Computed values

formula & symmetry & system & method & remark & ionization potential (IP) [eV] & measured \\
\hline
HfSe4Zr (100) & I-4m2 & 7.9-Å-thick slab & DFT (PBEsol) & - & 5.44 & - \\
Ga5P3As2 & R3m & (11-20) surface, 4.0 Å film & r2SCAN+D4 & - & 5.70 & - \\
wurtzite InN & P63mc & (10-10) surface, 12.3 Å film & DFT (PBE) & - & 5.13 & - \\
GeS2 (germanium disulphide) & P3_221 & (0001) face, 9.2-Å-thick slab & hybrid DFT (HSE06) & - & 7.25 & - \\
BaCaF4 (11-20) & R-3m & 4.1-Å-thick slab & DFT (PBEsol) & - & 6.87 & - \\
SnGeSeTe & R3m & (11-20) surface, 8.4 Å film & HSE06@PBE & - & 5.07 & - \\
CdHgS2 & Pmn21 & (110) surface, 14.6 Å film & DFT (r2SCAN) & - & 5.96 & - \\
GeS & R3m & (11-20) surface, 22.6 Å film & hybrid DFT (HSE06) & - & 4.84 & GeS (orthorhombic layered, Pnma): ionisation energy 5.74 eV (XPS) \\
cubic SrF2 & Fm-3m & (111) surface, 16.6 Å film & HSEsol & - & 9.41 & SrF2 (Fm-3m): ionisation energy 10.96 eV (printed as work function, Fermi energy plus half the gap) \\
Hf3S5Se & Cm & sheet, 2 layers & HSE06@PBE & - & 6.54 & - \\
MgZnO2 & Cm & (010) surface, 8.2 Å film & DFT (LDA) & - & 5.93 & - \\
cubic gallium monoarsenide (110) & - & 8.0-Å-thick slab & DFT (r2SCAN) & - & 5.20 & ionisation energy 5.5 eV (zinc blende, single crystal, (110) face, cleaved in UHV) \\
Al2AsSb (11-20) & P3m1 & 8.4-Å-thick slab & DFT (PBEsol) & - & 5.17 & - \\
MoS2Se2W & Cm & ultrathin sheet, 5-layer stack & HSE06@PBE & - & 5.17 & - \\
BrClN2Zr2 & - & ultrathin sheet & PW91 & doubtful & 6.74 & - \\
beta-trigermanium tetranitride (0001) & - & 4.7-Å-thick slab & DFT (PBE) & - & 6.11 & - \\
In2N5Sc3 (110) & C2/m & 9.1-Å-thick slab & WC & - & 3.72 & - \\
LaYO3 (lanthanum yttriate) & - & (010)-cut slab, thickness ≈ 8 Å, indices referred to the ordered cell & DFT (LDA) & - & 4.58 & - \\
SSb2SeTe & P2_1/m & ultrathin sheet, 2-layer stack & hybrid DFT (HSE06) & - & 5.10 & - \\
scheelite-type strontium molybdate(VI) & - & (001) face, 9.1-Å-thick slab & DFT (r2SCAN) & - & 7.44 & - \\
Li2GeO3 (lithium metagermanate) & Cmc2_1 & (110) face, 9.5-Å-thick slab & DFT (PBEsol) & - & 6.01 & - \\
rhombohedral molybdenum(IV) selenide & - & ultrathin sheet, layer count 1 & rVV10 & - & 5.45 & - \\
MgCd2Zn3O6 & - & (10-10) film, about 10 Å thick ({11-20} on the underlying hexagonal axes) & HSE06@PBE & - & 7.17 & - \\
Cu2O (red copper oxide) & Pn-3m & (111) face, 9.8-Å-thick slab & PBE+D3(BJ) & - & 4.81 & ionisation energy 5.78 eV ((111) face, 90 K, 6 eV laser photoemission) \\